Calculated properties

crystal	space group	system	measured	theory	remark	result
orthorhombic Ca2CuIr	Amm2	Ir-193 Mossbauer data	-	r²SCAN	-	quadrupole splitting (Ir) 1.66 mm/s; field gradient Vzz (Ir) 10.3 ×10²¹ V/m²; field gradient's asymmetry (Ir) 0.55
orthorhombic CdO4Zn3	Pmn2_1	-	CdO4Zn3 (alloy, P63mc): band gap 2.46 eV (film, near-band-edge luminescence)	GW (G₀W₀@r2SCAN)	-	calculated band gap 2.4 eV
cubic Ni2OTi4	Fd-3m	-	-	revPBE+D3	in its own antiferromagnetic order	net magnetic moment 0.0 μB/atom
monolayer Cu2WS4 stacked on monolayer antimonene	-	-	-	r2SCAN+rVV10	-	interface dipole 0.10 eV
trigonal AuHf10Sn7	P-31m	-	-	r²SCAN	-	field gradient Vzz (Au) -6.35 ×10²¹ V/m²; field gradient's asymmetry (Au) 0.00; quadrupole coupling size (Au) 83.9 MHz; highest NQR line (Au) 42.0 MHz
amorphous Sb0.31Se0.69	-	-	-	r²SCAN	-	static dielectric constant 18.365
Zr4PtSi	P4/mcc	-	-	r²SCAN	-	energy above hull 31 meV/atom; cohesive energy 6.31 eV/atom; states at Fermi level 0.64 per eV per atom; unenhanced Sommerfeld coefficient 9.06 mJ/(mol K²)
rhombohedral KBe2(BO3)F2 (KBBF)	R-3c	at T = 300 K	-	r²SCAN	-	lattice thermal conductivity within one 100 nm grain (a) 4.7 W/(m K); lattice thermal conductivity within one 100 nm grain (b) 4.7 W/(m K); lattice thermal conductivity within one 100 nm grain (c) 1.1 W/(m K)
monoclinic Bi2PSr6	P2_1/c	-	-	r2SCAN+rVV10	-	volume 40 Å³/atom
a-Ti0.9Y0.1O1.95/GaN stack	-	-	-	r2SCAN with hybrid band edges	a learned potential made the glass; this method failed a lab check: barrier for electrons	electron barrier 0.748 eV
orthorhombic Co2Hf2Si	Cmmm	-	-	r2SCAN with spin–orbit coupling	-	magnetic anisotropy constant 0.91 MJ/m³; magnetic anisotropy energy 0.22 meV per magnetic atom
orthorhombic HgLaTe3Tl	Cmcm	-	-	r2SCAN+rVV10	-	field gradient Vzz (Hg) -11.7 ×10²¹ V/m²; field gradient's asymmetry (Hg) 0.50; quadrupole coupling size (Hg) 109 MHz; highest NQR line (Hg) 56.7 MHz